Nb3VC2N2 (Cm), +2% [001] uniaxial strain
functional: DFT (r2SCAN)
density of states N(E) averaged over approximately EF ± 0.2 eV: 0.523 states/eV per atom

NbAs (I41md)
functional: SevenNet-l3i5 (machine-learned potential)
elastic tensor component C44: 73.73 GPa
Poisson's ratio (Hill): 0.323
polycrystalline longitudinal sound velocity: 5.917 km s⁻¹
transverse wave speed cT in a polycrystalline solid: 3.025 km s⁻¹
Debye temperature from elastic constants: 386.0 K
lab value: Debye temperature = 450 K (Weyl semimetal phase, single crystal, calorimetric, thermal relaxation calorimetry)

NaCa (P4/mmm), lattice parameters set to SrCa values
functional: DFT (PBEsol)
density of states N(E) averaged over approximately EF ± 0.2 eV: 0.828 states/eV per atom

scheelite-type HfGeO4, sheared by +6.75% between the [100] and [001] axes
functional: mBJ
remark: doubtful
hole conductivity effective mass (directional harmonic mean): 1.566 m0